crystal; symmetry; system; method; remark; result; observed
Al3CO2; #1; -; r2SCAN+rVV10; -; "calculated density 3.36 g/cm3; signed distance to the hull of all other phases (positive above) 112 meV atom⁻¹; DOS at E_F 0.07 per eV per atom"; -
Fe3Rh5Si2; P4/mbm; -; DFT (r2SCAN); -; heat of formation -0.33 eV per atom; -
Mg3RuO5; #74; -; DFT (r2SCAN); -; magnetic moment per atom 0.00 μB per atom; -
Cu3O2; #141; -; r2SCAN+U; -; atomic volume 11.7 Å3/atom; -
VAsO4; #62; element: V; PBEsol+U+V; -; "average linear-response Hubbard U 6.31 eV; mean extended Hubbard parameter V for metal–ligand pairs (linear response) 1.19 eV; d character of the VBM (PBEsol+U+V) 37 %"; -
ZnVN2; #33; -; DFT (r2SCAN); -; "calculated density 5.22 g/cm3; signed distance to the hull of all other phases (positive above) 102 meV atom⁻¹; cohesive energy 4.61 eV per atom; DOS at E_F 0.38 per eV per atom"; -
Zn2Fe2Tc2O9; P-3c1; -; hybrid DFT (HSE06); -; calculated energy band gap 2.63 eV; -
V2CS2; P-3m1; -; DFT (r2SCAN); -; magnetic moment per atom 0.00 μB per atom; -
GaGeNbO6; #150; spin-paired calculation; r2SCAN+U; -; heat of formation -2.40 eV per atom; -
Sr3Al2O6; #139; -; DFT (r2SCAN); -; atomic volume 12.9 Å3/atom; -
SrSnGe3; #166; -; r2SCAN+rVV10; -; heat of formation -0.29 eV per atom; -
Cs2TeI4Cl2; C2/m; -; DFT (r2SCAN); -; B_0 9 GPa; -
Nb6Co9Sb8; #216; -; DFT (r2SCAN); -; atomic volume 17.9 Å3/atom; -
Th2ScP2ON; #160; -; DFT (r2SCAN); -; heat of formation -2.31 eV per atom; -
Cu6B12O25; #1; -; r2SCAN+U; -; "calculated density 4.04 g/cm3; signed distance to the hull of all other phases (positive above) 42 meV atom⁻¹"; -
Mn6InSb; P-6m2; -; DFT (r2SCAN); -; heat of formation -0.02 eV per atom; -
BaS2; #15; -; HSEsol; -; calculated energy band gap 2.63 eV; BaS2 (C2/c): band gap = 2.72 eV (nanostructure, diffuse reflectance)
PtWCl6; #2; -; r2SCAN+rVV10; -; magnetic moment per atom 0.00 μB per atom; -
MgPdInSb3; #156; -; r2SCAN+rVV10; -; atomic volume 27.0 Å3/atom; -
La20Mn8AgC12Sb7; #225; -; DFT-PBEsol; the magnetic order is undecided; "largest local moment 0.41 μB; spontaneous magnetization 0.04 T; magnitude of the spin polarisation P at the Fermi energy 1 %; lowest energy among non-FM spin configurations, referenced to FM 2 meV per magnetic atom"; -
AuRhGe2S6; #60; -; r2SCAN+rVV10; -; heat of formation -0.28 eV per atom; -
Ca3Pm3Tl2ON; #99; (001) face; r2SCAN+rVV10; -; surface energy 0.99 J/m^2; -
GaTa3N6; #5; -; DFT (r2SCAN); -; atomic volume 12.4 Å3/atom; -
Co2Zn3Sb4; #194; -; r2SCAN+rVV10; -; "calculated density 7.59 g/cm3; signed distance to the hull of all other phases (positive above) 170 meV atom⁻¹; cohesive energy 2.86 eV per atom; DOS at E_F 0.45 per eV per atom"; -
IrO2; #164; -; DFT (r2SCAN); -; atomic volume 12.1 Å3/atom; IrO2 (P42/mnm): volume = 10.68 Å³/atom (diffraction)
Cu3ZnTe4; #156; (01-15) face; r2SCAN+rVV10; -; surface energy 0.44 J/m^2; -
CoSi; P21/c; (010) surface, no spin; DFT (r2SCAN); -; surface energy 2.05 J/m^2; -
SrMgPF; #166; -; DFT (r2SCAN); -; "calculated density 3.26 g/cm3; signed distance to the hull of all other phases (positive above) 18 meV atom⁻¹; cohesive energy 4.24 eV per atom"; -
orthorhombic Ca2Si; -; -; r2SCAN+rVV10; -; magnetic moment per atom 0.00 μB per atom; -
Ag2Zn3SiAs4; #51; -; r2SCAN+rVV10; -; heat of formation -0.13 eV per atom; -
Nb2ReN3; #189; -; DFT (r2SCAN); the magnetic order is undecided; magnetic moment per atom 0.00 μB per atom; -
LiTi2S3Cl3; #162; -; rev-vdW-DF2; -; "calculated density 2.84 g/cm3; signed distance to the hull of all other phases (positive above) 10 meV atom⁻¹"; -